When undoped CdS (sphalerite, F-43m) is measured, the band gap is 2.42 eV (298 K). Calculations on In substituting for Cd in zinc-blende CdS (F-43m) (1 in 16) with DFT (PBE) yield a calculated widest gap in the density of states around EF of 1.000 eV and a calculated occupied-unoccupied gap of 0.000 eV. With PBE+D3(BJ), we obtain for Ga substituting for Zn (site 2 of 2) in MgCdZn2Se4 (Pm) (25% Ga) a calculated widest gap in the density of states around EF of 0.610 eV and a calculated occupied-unoccupied gap of 0.000 eV. With r2SCANh, we obtain for trigonal ordered Mg0.5Zn0.5Te (P3m1, trigonal) (under -0.8% of biaxial strain in the (0001) plane) a calculated widest gap in the density of states around EF of 2.467 eV and a calculated occupied-unoccupied gap of 2.467 eV. Calculations on neutral indium on the gallium site (site 2 of 2) in monoclinic InGa2Al3P6 (Cm, monoclinic) (36-atom cell) with HSE06@PBE yield a calculated widest gap in the density of states around EF of 2.150 eV and a calculated occupied-unoccupied gap of 2.150 eV. With PBE+D3(BJ), we obtain for monoclinic MgCdZn2O4 (Pm, monoclinic) a calculated widest gap in the density of states around EF of 0.831 eV and a calculated occupied-unoccupied gap of 0.831 eV. Calculations on oxygen incorporated on the hydrogen sublattice in hexagonal LaH2F (P6/mmm, hexagonal) (12.5% O) with HSEsol (remark: doubtful: the moment doesn't fit the electron count, so bands are partly filled on this k-mesh) yield a calculated widest gap in the density of states around EF of 2.949 eV, a calculated occupied-unoccupied gap of 0.000 eV, a total spin magnetic moment of the cell of 0.777 μ_B and a largest local magnetic moment (spin contribution) of 0.145 μ_B. With HSE06 hybrid DFT, we obtain for a neutral O vacancy (next to 3 Al and 1 Cu) in ScCu2AlO4 (P-3m1) (32-atom cell) a calculated widest gap in the density of states around EF of 2.829 eV and a calculated occupied-unoccupied gap of 2.829 eV. Experiment gives RbI (Fm-3m) a band gap of 6.24 eV (from Wannier series limit, n=1 and 2 lines, optical exciton series). With DFT (PBE), we obtain for CsCl-type rubidium iodide (Pm-3m, cubic) a calculated widest gap in the density of states around EF of 3.354 eV and a calculated occupied-unoccupied gap of 3.354 eV. Experimentally, unstrained GaP (phase not stated) has a band gap of 2.24 eV (indirect, fundamental absorption edge). With HSE06 hybrid DFT, we obtain for trigonal gallium(III) phosphide (P3m1, trigonal) (under +0.75% of biaxial strain in the (0001) plane) a calculated widest gap in the density of states around EF of 2.062 eV and a calculated occupied-unoccupied gap of 2.062 eV. With DFT (PBEsol), we obtain for a neutral tungsten vacancy in a sheet of tungsten disulphide (36-atom cell) a calculated widest gap in the density of states around EF of 0.871 eV and a calculated occupied-unoccupied gap of 0.200 eV. Calculations on a neutral nitrogen vacancy (site 7 of 8) in monoclinic ScB7N8 (Cm, monoclinic) (48-atom cell) with DFT (PBE) (remark: doubtful) yield a calculated widest gap in the density of states around EF of 0.406 eV. Calculations on a neutral P-on-Ga antisite in GaBP2 (P3m1) (36-atom cell) with HSE06@PBE (remark: doubtful) yield a calculated widest gap in the density of states around EF of 0.540 eV. With HSE06+D4, we obtain for a neutral As vacancy (site 2 of 5) in In7P2As5 (R3m) (42-atom cell) (remark: doubtful) a calculated widest gap in the density of states around EF of 0.260 eV and a total spin magnetic moment of the cell of 1 μ_B. Measurements on BaS2 (C2/c) find an optical gap of 2.7 eV (give or take 0.1, taken as an indirect gap, at room temperature, from a Tauc plot of transmittance, on a polycrystalline film). Calculations on monoclinic barium disulfide (C2/c, monoclinic) with HSE03 yield a calculated widest gap in the density of states around EF of 2.498 eV and a calculated occupied-unoccupied gap of 2.498 eV. Calculations on rhombohedral Cu3TeS3Cl (R3m, rhombohedral) with mBJ yield a calculated widest gap in the density of states around EF of 1.099 eV and a calculated occupied-unoccupied gap of 1.099 eV. When Ga0.5Al1.5O3 (alloy, R-3c) is measured, the band gap is 7.88 eV (film, XPS energy-loss onset). With HSE03, we obtain for germanium incorporated on the gallium sublattice in rhombohedral ordered Ga0.5Al1.5O3 (R3, rhombohedral) (1 in 4) a calculated widest gap in the density of states around EF of 4.109 eV, a calculated occupied-unoccupied gap of 1.106 eV, a total spin magnetic moment of the cell of 1 μ_B and a largest local magnetic moment (spin contribution) of 0.222 μ_B. Experiment gives SrSi6N8 (Imm2) a band gap of 3.6 eV (powder, diffuse reflectance edge). With DFT (PBEsol), we obtain for orthorhombic SrSi6N8 (Imm2, orthorhombic) a calculated widest gap in the density of states around EF of 3.120 eV and a calculated occupied-unoccupied gap of 3.120 eV. With DFT-LDA, we obtain for a neutral oxygen vacancy (site 3 of 3) in orthorhombic ordered Sn0.75Ge0.25O2 (Immm, orthorhombic) (24-atom cell) a calculated widest gap in the density of states around EF of 1.090 eV and a calculated occupied-unoccupied gap of 1.090 eV. Calculations on trigonal WMo3S6Se2 (P3m1, trigonal) with PBE+D3(BJ) yield a calculated widest gap in the density of states around EF of 0.468 eV and a calculated occupied-unoccupied gap of 0.468 eV. With HSEsol, we obtain for BaAgBi (P63/mmc) a calculated widest gap in the density of states around EF of 0.284 eV and a calculated occupied-unoccupied gap of 0.284 eV. With PBE+D3, we obtain for bromine incorporated on the oxygen sublattice in monoclinic GeSiN2O (Cc, monoclinic) (1 in 6) a calculated widest gap in the density of states around EF of 2.402 eV and a calculated occupied-unoccupied gap of 0.000 eV. Experimentally, MoSSe (Janus 1H monolayer, P3m1) has an optical gap of 1.75 eV (monolayer, 77 K, photoluminescence). With r2SCAN+D3(BJ), we obtain for niobium incorporated on the molybdenum sublattice (next to 6 S) in hexagonal MoSSe (P-6m2, hexagonal) (1 in 8) a calculated widest gap in the density of states around EF of 0.672 eV and a calculated occupied-unoccupied gap of 0.000 eV. Experimentally, undoped SiO2 (P42/mnm) has an optical gap of 8.75 eV (single crystal, 290 K, optical absorption threshold). With HSE03, we obtain for N substituting for O in stishovite (SiO2) (P42/mnm) (25% N) a calculated widest gap in the density of states around EF of 2.824 eV, a calculated occupied-unoccupied gap of 1.962 eV, a total spin magnetic moment of the cell of 0.997 μ_B and a largest local magnetic moment (spin contribution) of 0.605 μ_B. When AlAs (F-43m) is measured, the band gap is 2.15 eV (300 K). With PBEsol+D3, we obtain for WZ aluminum arsenide a calculated widest gap in the density of states around EF of 1.637 eV and a calculated occupied-unoccupied gap of 1.637 eV. Calculations on carbon incorporated on the nitrogen sublattice (next to 3 Al and 3 In) in rhombohedral ScInAl2N4 (R3m, rhombohedral) (1 in 16) with B3LYP yield a calculated widest gap in the density of states around EF of 1.577 eV, a calculated occupied-unoccupied gap of 0.000 eV, a total spin magnetic moment of the cell of 1 μ_B and a largest local magnetic moment (spin contribution) of 0.306 μ_B. Experiment gives undoped ScN (rock salt, Fm-3m) a band gap of 1.2 eV (ARPES). Calculations on a neutral scandium vacancy in tetragonal scandium mononitride (I4/mmm, tetragonal) (under -3% of biaxial strain in the (001) plane, 32-atom cell) with DFT (PBE) yield a calculated widest gap in the density of states around EF of 0.326 eV and a calculated occupied-unoccupied gap of 0.000 eV. Calculations on carbon incorporated on the nitrogen sublattice (next to 3 Ge) in rhombohedral ordered Ge1.5Si1.5N4 (R3, rhombohedral) (1 in 16) with PBE0@PBE (remark: doubtful) yield a calculated widest gap in the density of states around EF of 3.075 eV. With PBEsol0, we obtain for lead incorporated on the aluminum sublattice (site 3 of 5) in rhombohedral ordered AlP0.4As0.6 (R3m, rhombohedral) (1 in 15) a calculated widest gap in the density of states around EF of 0.836 eV, a total spin magnetic moment of the cell of 1 μ_B and a largest local magnetic moment (spin contribution) of 0.093 μ_B. In experiments on Se (P3121), the band gap is 1.79 eV (hexagonal (grey, metallic), 300 K). Calculations on trigonal selenium with PBEsol+D3 yield a calculated widest gap in the density of states around EF of 0.828 eV and a calculated occupied-unoccupied gap of 0.828 eV. With DFT (PBE), we obtain for tetragonal TiV2MoO10 (P4, tetragonal) a calculated widest gap in the density of states around EF of 1.255 eV and a calculated occupied-unoccupied gap of 1.255 eV. When InTe (tetragonal TlSe-type, I4/mcm) is measured, the band gap is 0.4 eV (77 K, scanning tunnelling spectroscopy). Calculations on hexagonal indium monotelluride (P-6m2, hexagonal) with HSE06@PBE yield a calculated widest gap in the density of states around EF of 0.711 eV and a calculated occupied-unoccupied gap of 0.711 eV. Calculations on a neutral gallium vacancy in tetragonal BaLaGaO4 (I4mm, tetragonal) (35-atom cell) with DFT (PBE) yield a calculated widest gap in the density of states around EF of 2.982 eV and a calculated occupied-unoccupied gap of 0.000 eV.